{"compound": "tetragonal GdKF4", "space_group": "P4/mmm", "method": "r2SCAN meta-GGA", "calculated smallest direct gap [eV]": 6.22}
{"compound": "orthorhombic TaKN2", "space_group": "P2_12_12_1", "method": "HSE06 hybrid DFT", "calculated smallest direct gap [eV]": 3.47, "observed": "TaKN2 (Pbca): band gap = 2.5 eV (powder, diffuse reflectance)"}
{"compound": "monoclinic NbFeLi3O5", "space_group": "Cm", "method": "r2SCAN+U", "calculated smallest direct gap [eV]": 1.71}
{"compound": "monoclinic Mg7Y2S10", "space_group": "C2/m", "method": "HSE06 hybrid DFT", "calculated smallest direct gap [eV]": 3.40, "E_hull (compound itself excluded from the hull) [meV per atom]": 29}
{"compound": "cubic BiCaNa", "space_group": "F-43m", "method": "HSE06 hybrid DFT", "calculated smallest direct gap [eV]": 1.54, "mass per unit volume [g/cm^3]": 4.29}
{"compound": "orthorhombic CuYBaTe3", "space_group": "Cmcm", "method": "HSEsol", "calculated smallest direct gap [eV]": 1.40, "mass per unit volume [g/cm^3]": 6.15, "E_hull (compound itself excluded from the hull) [meV per atom]": -41}
{"compound": "triclinic S2OCl6", "space_group": "P1", "method": "r2SCAN+D4", "calculated smallest direct gap [eV]": 2.90}
{"compound": "rhombohedral SrBaO2", "space_group": "R-3m", "method": "HSE06 hybrid DFT", "calculated smallest direct gap [eV]": 3.98}
{"compound": "TlReO4", "space_group": "I41/amd", "method": "HSE06 hybrid DFT", "calculated smallest direct gap [eV]": 4.31}
{"compound": "trigonal CaCl2", "space_group": "P-3m1", "method": "HSE06 hybrid DFT", "calculated smallest direct gap [eV]": 6.92, "observed": "CaCl2 (Pnnm): band gap = 10.5 eV (single crystal, XPS and quantum yield)"}
{"compound": "trigonal K6Sb7As7", "space_group": "P3", "method": "GGA-PBE", "calculated smallest direct gap [eV]": 1.34}
{"compound": "tetragonal In2CaTe4", "space_group": "I422", "method": "HSE06 hybrid DFT", "calculated smallest direct gap [eV]": 1.65}
{"compound": "rhombohedral Zn2Ca2GeN4", "space_group": "R-3m", "method": "HSE06 hybrid DFT", "calculated smallest direct gap [eV]": 1.51}
{"compound": "AgHgTeCl", "space_group": "P4/nmm", "method": "HSE06 hybrid DFT", "calculated smallest direct gap [eV]": 0.66}
{"compound": "orthorhombic Cd3Cs2Se4", "space_group": "Ibam", "method": "HSE06 hybrid DFT", "calculated smallest direct gap [eV]": 2.52, "mass per unit volume [g/cm^3]": 5.05}
{"compound": "CaMnO3", "space_group": "I4/mcm", "method": "r2SCAN meta-GGA", "calculated smallest direct gap [eV]": 1.19, "observed": "CaMnO3 (Pnma): optical gap = 1.55 eV (at room temperature, from the onset of optical conductivity)"}